Calculations on the Ta-Bi compound Ta3Bi4 (I4/mmm, no. 139) (on the lattice of Ta3Sb4) with MS-B86bl yield a theoretical Eg of 0.0 eV.

With r2SCAN+rVV10, we obtain for Cs3SO4H (P-43m, no. 215) a volume of 23 Å³/atom.

With r2SCAN+rVV10, we obtain for Pb4ZnSe2Te3 (I4mm) a volume of 30 Å³/atom.

Calculations on CH5NO2 (Pc, no. 7) (at 4 GPa) with HSE06+D3 yield an a-axis length of 3.388 Å, a cell parameter along the b axis of 4.463 Å, a c-axis length of 8.755 Å, a ρ_calc of 1.582 g/cm3 and a mean nearest-neighbour distance of 1.096 Å. As measured, CH5NO2 (Pc) has a = 3.775, b = 4.674, c = 9.095 Å (single crystal, 200 K, single-crystal X-ray diffraction, on the paper's own axes).